Simulation summary

PaEuI6 (space group C2/c, #15) by r2SCAN+rVV10 -> volume 45.5 Å^3/atom
Cu4PdLa2Ge3 (space group P-4m2, #115) by r2SCAN -> volume 18.1 Å^3/atom
C10H2Cl4F3NO2 (space group P-1, #2) by r2SCAN+rVV10 -> volume 13.5 Å^3/atom; vs experimental value: volume = 14.04 Å³/atom (113 K, diffraction)
Nd7Li8Ge10 (space group Cmmm, #65) by r2SCAN -> volume 20.4 Å^3/atom; vs experimental value: volume = 20.40 Å³/atom (200 K, diffraction)
SrYO (space group C2/m) by r2SCAN+rVV10 -> volume 32.4 Å^3/atom
Sn2PtNi5 (space group I4/mmm, #139) by r2SCAN -> volume 13.3 Å^3/atom
NpSr2Cs3O6 (space group C2/m, #12) by r2SCAN+U -> volume 20.1 Å^3/atom
CoMn2Fe3P6O24 (space group P1, #1) by r2SCAN+U -> volume 11.9 Å^3/atom